DFT results

PBE+D3(BJ) gives Sb2 Se3 [Pnma] a volume per atom of 26 Å3/atom. As measured, it has a volume of 27.09 Å³/atom (diffraction).
DFT-PBEsol predicts that a neutral Bi-on-Mn antisite (next to 4 Cl and 2 S) in MnBiS2Cl [C2/m] (30-atom cell) has a total spin moment per cell of 24 μB and a largest local magnetic moment (spin contribution) of 4.198 μB.